crystal  symmetry  system  theory  remark  result  measured
Al3Ga5P8  P3m1  -  HSE  -  calculated smallest direct gap 2.428 eV  -
In2Co2Ge  P-3m1  -  optB88-vdW  -  calculated band gap 0.00 eV  -
YCdRbBr5Cl  P1  uniaxial strain ε = -1% along [001]  HSE  -  calculated smallest direct gap 4.647 eV  -
L12 Mn3Ge  Pm-3m  (001)-plane biaxial strain: +1%  HSE  doubtful; without LO-TO splitting  highest zone-center phonon frequency 225 cm-1  -
La6SbPSe4  C2/m  -  HSE  -  volume 29.1 Å³/atom  -
TiGa2In2N5  R3m  -  HSE  -  calculated band gap 0.00 eV  -
FeMn3Hf2  R-3m  uniaxial strain ε = +1% along [0001]  SevenNet-l3i5 (machine-learned potential)  -  lowest optical phonon at the zone centre (negative if imaginary) 98.47 cm⁻¹  -
B1 ZnSe  -  (001)-plane biaxial strain: +3%  r²SCAN  -  volume 19.4 Å³/atom  unstrained ZnSe (F-43m): volume 22.55 Å³/atom (diffraction)
Sc2ZrN3  Immm  -1% uniaxial strain along [010]  HSE  -  volume 11.4 Å³/atom  -
Cu2ZrSc  P4mm  -  GGA-PBEsol  without LO-TO splitting  highest zone-center phonon frequency 232 cm-1  -
MgZn6Te7  R3m  -  GGA-PBEsol  -  elastic Debye temperature 215.0 K  -
Gd3ZrO  P-4m2  -  HSE  -  elastic constant C33 118.7 GPa; elastic constant C44 52.73 GPa; largest spin moment on one atom 7.146 μB; Poisson's ratio (Hill average) 0.270; longitudinal speed of sound in a polycrystal 3.718 km/s; transverse speed of sound in a polycrystal 2.088 km/s  -